Calculations on In in R-3m with PET-OMat-S (machine-learned potential) yield an atomic volume of 28 A^3/atom. As measured, In (I4/mmm) has a volume of 25.49 Å³/atom (diffraction).

Calculations on EuLiO2 in R-3m with DFT-PBE yield an atomic volume of 16 A^3/atom.

With r2SCAN+D3(BJ), we obtain for SiBr4 in P2_1/c an atomic volume of 33 A^3/atom. Experiment gives it a volume of 33.91 Å³/atom (147 K, diffraction).

Calculations on Fe3CoNi2 in C2/m with EAM (force field) yield an atomic volume of 11 A^3/atom.

Calculations on Si2N2O in Cmc21 (+1% uniaxial strain along [100]) with PET-MAD-S 1.6 (machine-learned potential) yield an atomic volume of 12 A^3/atom. In the lab, unstrained Si2N2O (Cmc21) shows a volume of 11.82 Å³/atom (diffraction).

With Stillinger-Weber (force field), we obtain for CdZnSeTe in R3m an atomic volume of 28 A^3/atom.

With DFT (LDA), we obtain for ordered Cd0.5Hg0.5I2 in C2/m an atomic volume of 34 A^3/atom.

Calculations on CuPt-ordered InGaP2 in R3m (-1.5% biaxial strain in the (0001) plane) with DFT-PBEsol yield an atomic volume of 22 A^3/atom.

With PBE+U, we obtain for CaCuOSe in Pmmm an atomic volume of 19 A^3/atom.

With DFT-r2SCAN, we obtain for zinc-blende GaN in F-43m (under biaxial strain of +1% in the (110) plane) an atomic volume of 12 A^3/atom. As measured, unstrained GaN (P63mc) has a volume of 11.52 Å³/atom (diffraction).

With DFT-PBEsol, we obtain for Li2TaNbO6 in R-3 an atomic volume of 11 A^3/atom.

With WC, we obtain for CoNiAu2Sn4 in C2/m (under biaxial strain of -3% in the (001) plane) an atomic volume of 19 A^3/atom.

Calculations on Ba3BPO3 in P6_3/mmc with SevenNet-0 (machine-learned potential) yield an atomic volume of 23 A^3/atom. Experimentally, it has a volume of 22.13 Å³/atom (diffraction).

Calculations on cubic BaCl2 in Fm-3m (-1.5% uniaxial strain along [001]) with DFT (LDA) yield an atomic volume of 30 A^3/atom. Experimentally, unstrained BaCl2 (Fm-3m) has a volume of 32.95 Å³/atom (diffraction).

Calculations on VTiCN in R3m with revPBE yield an atomic volume of 10 A^3/atom.

With DFT (LDA), we obtain for LaNiSi in I4_1md (under biaxial strain of -3% in the (001) plane) an atomic volume of 19 A^3/atom.